SnTe (space group No. 62), 2D slab, 2 layers thick by HSE06 → calculated smallest direct gap 0.771 eV [measured: SnTe (ferroelectric distorted rock salt, 1 unit cell thick, Fm-3m): band gap 1.5 eV (few layers, film, 0.63 nm, (001) face, 4.7 K, scanning tunneling spectroscopy)]
Li3YAs2 (space group P-3m1) by r2SCAN+SOC → calculated smallest direct gap 1.480 eV
CuHgSI(010) (space group No. 33), slab thickness = 12.5 Å by HSE06 → calculated smallest direct gap 2.049 eV
K₃F₂Br(100) (space group No. 71), slab thickness = 10.7 Å by HSE06 → calculated smallest direct gap 4.559 eV
Zn₂GaNO₂(100) (space group No. 36), slab thickness = 9.6 Å by HSE06 → calculated smallest direct gap 2.888 eV
RbCuCl₃(100) (space group No. 139), slab thickness = 10.2 Å by HISS → calculated smallest direct gap 0.570 eV
LaBiO₄(001) (space group No. 15), slab thickness = 8.3 Å by HSE12 → calculated smallest direct gap 2.864 eV
SrHF(101) (space group No. 129), slab thickness = 13.3 Å by LDA → calculated smallest direct gap 2.670 eV
TeSe₂ (space group No. 12), 2D slab, 2 layers thick by r2SCAN+rVV10 → calculated smallest direct gap 1.612 eV
IrSbS (space group No. 29) by SCAN+rVV10 → calculated smallest direct gap 1.804 eV
RaPo(110) (space group No. 225), slab thickness = 12.9 Å by WC → calculated smallest direct gap 0.840 eV
Ga4BP4Sb (space group R3m), (11-20) surface, 7.6 Å film by HISS → calculated smallest direct gap 1.445 eV
ZrSn₂S₄Se₂ (space group No. 12) by HSE06+D3 → calculated smallest direct gap 1.804 eV
Al₂Si₂O₇ (space group No. 14) by HSE06 → calculated smallest direct gap 7.119 eV
LiYS₂(100) (space group No. 141), slab thickness = 10.8 Å by WC → calculated smallest direct gap 1.983 eV
ZnSiSb2 (space group I-42d) by HSE06 → calculated smallest direct gap 1.316 eV, harmonic mean of the directional hole effective masses 0.150 m0